1. C3Mo2Sc (P63/mmc, hexagonal), spin-orbit: if heavy: anisotropic Eliashberg theory in r²SCAN Tc (anisotropic Eliashberg, r2SCAN, any SOC correction included) 9.1 K
2. BaPr2Te2F4 (I4/mmm), (001) surface: r2SCAN meta-GGA surface energy 0.11 J/m²
3. ZrAu3 (Pmmn), (201) surface: r²SCAN+rVV10 surface energy 1.48 J/m²
4. Be2GeN4Si (P-4m2, tetragonal): HSE06 hybrid DFT net spin moment 0.00 μB per atom
5. Mo2O11P2 (Pc, monoclinic): r²SCAN+U bulk modulus B 27 GPa
6. WP (P-6m2), spin-orbit: if heavy: the Boltzmann equation for a metal (on r²SCAN's electron-phonon coupling, with PBEsol's spin-orbit correction) resistivity due to electron-phonon scattering at room temperature 10.91 μΩ·cm, electrical resistivity due to phonon scattering at room temperature in the direction of highest conductivity (r²SCAN plus any spin-orbit coupling correction) 7.95 μΩ·cm, maximum-to-minimum directional resistivity ratio from r2SCAN with any spin-orbit coupling correction 1.68, electron mean free path λ at room temperature (r2SCAN, with any SOC correction) 10.0 nm, r2SCAN Drude scattering time τ of electrons at room temperature, including any SOC correction 12.7 fs, r2SCAN resistivity of a square wire of width 8 nm at room temperature, including any spin-orbit correction 15.0 μΩ·cm; vs experiment: WP (orthorhombic MnP-type (B31), Pnma): resistivity = 40 μΩ cm (single crystal, 295 K, four-probe resistivity)
7. CSiTi2 MAX phase, spin-orbit: if heavy: r2SCAN meta-GGA electrical resistivity due to phonon scattering at room temperature in the direction of highest conductivity (r²SCAN plus any spin-orbit coupling correction) 16.99 μΩ·cm, maximum-to-minimum directional resistivity ratio from r2SCAN with any spin-orbit coupling correction 1.12, resistivity due to phonon scattering at 77 K, calculated with Ziman's formula 1.91 μΩ·cm, (1/ρ)(dρ/dT) of the phonon-limited resistivity at room temperature in r2SCAN with any SOC correction 0.413 % per K, r2SCAN Drude scattering time τ of electrons at room temperature, including any SOC correction 12.3 fs, ħω_p (r2SCAN, incl. any SOC correction) 4.74 eV
8. ZnNi9O10 (P-1): r²SCAN+U net spin moment 0.10 μB per atom
9. FeO (I-4m2), temperature: 300: r²SCAN+U four-phonon contribution to the total scattering of heat-carrying phonons at room temperature (r2SCAN+U) 21 %, r2SCAN+U BTE phonon MFP at 50% thermal conductivity accumulation at room temperature 13.5 nm
10. CdI (P-3m1): a fit to the RPA's screening (on r²SCAN's bands) inverse screening length μ 1.14 Å⁻¹
11. Ba2N2Zn (I4/mmm, tetragonal), temperature: 600, bands: hse06, carriers: holes, doping: 19: r²SCAN's bands fitted to HSE06's (without spin-orbit coupling) HSE06 bandgap used in the calculation 1.27 eV
12. GeIr4LaSb9Sn2 (P1, triclinic): r²SCAN+rVV10 enthalpy of formation -0.51 eV per atom
13. Al10Cs2Ge9HfO40Tl8 (P-4, tetragonal): HSE06 hybrid DFT high-frequency dielectric constant ε∞ 2.68, frequency of the lowest Γ-point optical mode 15 1/cm, ω_max(Γ) with LO–TO splitting 969 1/cm
14. C4MoTaTi2 (P2/m, monoclinic): DFT (PBEsol) bulk modulus B 309 GPa
15. Fe3RbTe3 (P21/m, monoclinic): r2SCAN meta-GGA cell volume per atom 26.6 Å^3/atom
16. AgCdGaTe3 (Cm, monoclinic): r²SCAN+rVV10 enthalpy of formation -0.35 eV per atom